At the PBEsol level, LaPd5 [F-43m] shows a ν (Hill average) of 0.365, a polycrystalline longitudinal sound velocity of 4.365 km s⁻¹, an isotropic aggregate VS of 2.010 km s⁻¹ and a θD from elastic constants of 259.9 K. At the PBEsol level, Nb2CrMn3Co6 [C2/m] shows a magnetic moment of 1.52 μ_B/atom. At the PBEsol level, Cd4Hf3SnO12 [P-1] (under uniaxial strain of +3% in the [001] direction) shows a median optical transition energy E_med of 7.254 eV, a total energy per atom referenced to zero strain of 7.835 meV/atom and a uniaxial stress (tension positive) of 6.906 GPa. At the HSE06 level, Ga2Al2AsSb3 [Pmm2] (chemically ordered, Pm) shows a unit cell dimension a of 4.267 Å, a unit-cell parameter b of 8.547 Å, a cell parameter along the c axis of 6.030 Å, a density ρ of 4.784 g/cm³ and an average nearest-neighbor distance ⟨dNN⟩ of 2.572 Å. According to LDA, Ge3Si3N8 [R3] (remark: doubtful) has a hole conductivity effective mass (directional harmonic mean) of 1.392 m₀. At the PET-OMat-S (machine-learned potential) level, Sc4NiPt2Co [R-3m] shows a shear modulus (VRH average) of 36.71 GPa, an isotropic Young's modulus in the Voigt–Reuss–Hill (VRH) scheme of 100.1 GPa, an elastic stiffness c11 of 182.4 GPa, an elastic stiffness c12 of 97.46 GPa, an elastic stiffness c13 of 85.67 GPa and an elastic stiffness c33 of 195.1 GPa. At the PBEsol level, Sc2NiPd [P4/mmm] shows a volume of 16.3 A^3/atom. According to HSE06, 87R-SiC [R3m] (under uniaxial strain of -1.5% in the [1-100] direction) has an average strain perpendicular to the loading direction of 0.228 %. At the r²SCAN level, cubic TiLaO3 shows a N(E) within ~0.2 eV of EF of 0.414 states/eV per atom. At the PET-OMat-S (machine-learned potential) level, Ti5WCo4 [P4/mmm] shows a shear modulus (VRH average) of 53.79 GPa, an isotropic Young's modulus in the Voigt–Reuss–Hill (VRH) scheme of 145.0 GPa, an elastic stiffness c11 of 227.1 GPa, an elastic stiffness c12 of 148.1 GPa, an elastic stiffness c13 of 121.5 GPa and an elastic stiffness c33 of 200.1 GPa. According to r²SCAN, VSn [I4/mmm] has a volume of 19.1 A^3/atom. At the MACE-MPA-0 (machine-learned potential) level, LuZnPO [R-3m] shows a volume of 16.0 A^3/atom. At the PBEsol level, Sr3BiO6 [R-3] (remark: doubtful: the average over energy may be far from the value at the Fermi level itself, and can even change the other way) shows a N(E) within ~0.2 eV of EF of 1.139 states/eV per atom. According to EAM (force field), CoPdNi3 [Imm2] (remark: without LO-TO splitting) has a highest optical phonon frequency at Γ of 284 1/cm. At the PBEsol+D3(BJ) level, C2H6Zn [P2_1/c] (external pressure of 2 GPa) shows a volume of 7.6 A^3/atom. At the r²SCAN level, Y3InN [Pm-3m] (on the lattice of Y3TiN) shows a K0 of 90 GPa. At the r2SCAN+D3(BJ) level, C18H10Cl2O2S2 [P-1] (external pressure of 2 GPa) shows a unit cell dimension a of 3.628 Å, a unit-cell parameter b of 8.497 Å, a cell parameter along the c axis of 10.97 Å, a density ρ of 1.941 g/cm³, an average nearest-neighbor distance ⟨dNN⟩ of 1.264 Å and a shortest O–X distance (X in the first shell) of 1.225 Å. When C18H10Cl2O2S2 (P-1) is measured, a = 3.861, b = 8.825, c = 11.232 Å (single crystal, 130 K, single-crystal X-ray diffraction, on the paper's own axes). At the LDA level, RbMnSe2 [I-4m2] shows a volume of 25.4 A^3/atom. According to PBEsol, Na2Cu3O4 [Immm] has a volume of 11.0 A^3/atom. At the HSE06 level, HfW2Si2C5 [R3m] (remark: doubtful: the average over energy may be far from the value at the Fermi level itself, and can even change the other way) shows a N(E) within ~0.2 eV of EF of 0.227 states/eV per atom. According to r2SCAN+D4, BaSr2O3 [Immm] (chemically ordered, Imm2) has a calculated E_gap of 2.92 eV. According to PBEsol+D3, cuprite Cu2O (under +2.25% shear between [110] and [001]) has an effective mass of electrons of 0.91 m₀. Experiment gives unstrained Cu2O (Pn-3m) an electron mass of 0.99 m_e. At the HSE03 level, Ta6PdPt [Pm-3] shows a N(E) within ~0.2 eV of EF of 0.844 states/eV per atom. At the rVV10 level, C12H36Br2P4Tc [I-42m] (external pressure of 3 GPa) shows a relative volume change of -12.73 %. According to PBEsol, Ga2AlAs2Sb [P3m1] has a volume of 24.9 A^3/atom. According to PBEsol, La2SSe2 [C2/m] has a volume of 32.4 A^3/atom. According to LDA, ZrAu4 [I4/m] has a N(E) within ~0.2 eV of EF of 0.389 states/eV per atom. At the AM05 level, TiVCSi [P-3m1] (under uniaxial strain of -2.4% in the [0001] direction) shows a N(E) within ~0.2 eV of EF of 0.421 states/eV per atom, a total energy per atom referenced to zero strain of 6.076 meV/atom and a uniaxial stress (tension positive) of -7.001 GPa. According to r²SCAN, Co3Cu7 [Cm] has a magnetic moment of 0.53 μ_B/atom. At the r²SCAN level, Ba2LaTaO6 [R-3] (external pressure of 6 GPa) shows a volume of 15.5 A^3/atom. At the r2SCAN+D3(BJ) level, TiNb2MoS8 [Imm2] shows a N(E) within ~0.4 eV of EF of 0.613 states/eV per atom. At the MACE-MPA-0+D3(BJ) (machine-learned potential) level, NaInGeS4 [I-4] shows a shear modulus (VRH average) of 7.09 GPa, an isotropic Young's modulus in the Voigt–Reuss–Hill (VRH) scheme of 19.35 GPa, an elastic stiffness c11 of 42.31 GPa, an elastic stiffness c12 of 17.00 GPa, an elastic stiffness c13 of 19.33 GPa and an elastic stiffness c33 of 24.81 GPa.